Hartree-Fock run on ordered Ga0.2In0.8N [#44] finished: volume per atom = 14.6 Å3/atom
TM run on cubic perovskite monostrontium ruthenate finished: volume per atom = 12.4 Å3/atom; vs measured: SrRuO3 (Pnma): volume = 12.08 Å³/atom (diffraction)
DFT-LDA run on LiCdPTe4 [I-4], -1.6% uniaxial strain along [110] finished: volume per atom = 30.5 Å3/atom
optB88-vdW run on Ba2CdO3 [P-3m1] finished: volume per atom = 18.5 Å3/atom
DFT (PBEsol) run on MgHg6Se6Te [#160] finished: volume per atom = 29.4 Å3/atom
DFT-LDA run on Cd2AsI [#122], under 3 GPa finished: volume per atom = 29.7 Å3/atom
rev-vdW-DF2 run on NbS2IBr [#2] finished: volume per atom = 26.6 Å3/atom
DFT (PBEsol) run on Cs2MoOF5 [I4mm] (remark: doubtful: two programs disagree under PBEsol) finished: volume per atom = 20.8 Å3/atom
BEEF-vdW run on BaBiAsO6 [#149] finished: volume per atom = 16.2 Å3/atom
DFT (PBEsol) run on Sc2AuZn [#123] finished: volume per atom = 18.4 Å3/atom
r2SCAN meta-GGA run on BiSeO [I4/mmm], +1% uniaxial strain along [001] finished: volume per atom = 20.8 Å3/atom
r2SCAN meta-GGA run on Tl3ClBr2 [#71] finished: volume per atom = 36.0 Å3/atom
r2SCAN+D3(BJ) run on Nb5Pd [#65] finished: volume per atom = 17.1 Å3/atom
r2SCAN+SOC run on VIr2Rh [#123], ε_biax = -2% in the (110) plane finished: volume per atom = 13.3 Å3/atom
rVV10 run on Mg2Al2Se3Te2 [#164] finished: volume per atom = 27.0 Å3/atom
r2SCAN meta-GGA run on magnesium germanium nitride [#166], ε_biax = +3% in the (10-10) plane finished: volume per atom = 9.9 Å3/atom
AM05 run on rock-salt TiC [Fm-3m] finished: volume per atom = 9.9 Å3/atom; vs measured: volume = 10.13 Å³/atom (diffraction)
PET-MAD-S 1.6+D3(BJ) (machine-learned potential) run on ScSO [#64] finished: volume per atom = 13.8 Å3/atom
LDA+SOC run on L21 ScCu2In finished: volume per atom = 15.2 Å3/atom; vs measured: volume = 16.09 Å³/atom (diffraction)
DFT (PBEsol) run on V8NiPd2Pt [#12] finished: volume per atom = 13.2 Å3/atom
r2SCAN meta-GGA run on ordered In0.25Ga0.5Al0.25As [#121] finished: volume per atom = 24.1 Å3/atom
SevenNet-0 (machine-learned potential) run on Zr2CrFe3 [#166] (remark: not the ground state) finished: volume per atom = 14.6 Å3/atom
PET-OMAD-S (machine-learned potential) run on AuSiAs [#160] finished: volume per atom = 22.2 Å3/atom
DFT (PBEsol) run on Eu2FeH6 [#225] finished: volume per atom = 10.0 Å3/atom